DFT results

Formula & Symmetry & System & experimental value & Method & Remark & Result \\
\hline
rutile titanium dioxide & - & - & volume = 10.39 Å³/atom (300 K, diffraction) & DFT (LDA) & - & volume 10.1 Å³/atom \\
β-NaFeO2-type magnesium silicon nitride & - & - & highest zone-centre phonon = 1026 cm⁻¹ (wurtzite-derived orthorhombic, powder, Raman) & DFT-r2SCAN & without LO-TO splitting & highest optical phonon frequency at Γ 968 1/cm \\
CaO$_3$ & Pmm2 & - & - & PBE+D3(BJ) & - & computed band gap 0.00 eV \\
Zr3GeO8 & I-42m & - & - & HSE06@PBE & - & computed band gap 6.03 eV \\
CdCoF$_6$Rb & Imma & - & - & PBE+U & - & ΔH$_f$ -2.53 eV atom⁻¹ \\
ordered GeS$_{0.2}$Se$_{0.2}$Te$_{0.6}$ & Cm & +2% uniaxial strain along [010] & - & DFT-PBE & - & volume 25.9 Å³/atom \\
FeGaO$_6$Sb$_2$ & R3 & -3% biaxial strain in the (0001) plane & - & DFT-PBE & - & volume 12.6 Å³/atom \\
Cu5NiSn2 & Pmm2 & -1.2% uniaxial strain along [001] & - & DFT-PBEsol & - & density of states within about 0.2 eV of the Fermi energy 0.343 states/eV per atom; stress along the uniaxial loading direction (positive for tension) -1.090 GPa \\